First-principles data

DFT (PBEsol) gives Zn2CdMgS4 (P3m1) a VRH shear modulus G of 23.52 GPa, an isotropic Young's modulus in the Voigt–Reuss–Hill (VRH) scheme of 63.18 GPa, an elastic stiffness constant C11 of 98.79 GPa and an elastic stiffness constant C12 of 52.94 GPa.

r2SCAN meta-GGA predicts that Al8GaInP8Sb2 (C2) has a CBM effective mass of 0.39 m_e.

Experimentally, Gd2O2Te (I4/mmm) has a volume of 19.67 Å³/atom (diffraction). r2SCAN meta-GGA predicts that Gd2O2Te (I4/mmm) has a volume per atom of 19.8 Å3/atom.

PET-OMAD-S (machine-learned potential) gives the Al3In2P3Sb2 (11-20) surface (R3m) (4.2 Å film) an E_surf of 0.52 J/m².

r2SCAN+D3(BJ) predicts that a two-dimensional (2D) nanosheet of GaIn3Te2Se2 (Pm) (2 layers) (remark: doubtful) has an E_vac − E_VBM of 5.59 eV.

r2SCAN meta-GGA gives a Br_Cl center in BiCoTlCl6 (P312) (1 in 18) a net μ_spin per cell of 9 Bohr magnetons and a largest local spin magnetic moment μ_spin of 2.648 Bohr magnetons.

revM06 gives a neutral Cu_i center in Zn2CdBeS4 (R3m) (32-atom cell) a calculated width of the largest electronic gap close to E_F of 2.727 eV and a calculated E_gap (HOMO-LUMO) of 0.000 eV.

SevenNet-l3i5 (machine-learned potential) predicts that a neutral v_C center (site 1 of 2) in Ta5HfC6 (C2/m) (36-atom cell, from the pure elements) has an energy of formation of 0.78 eV.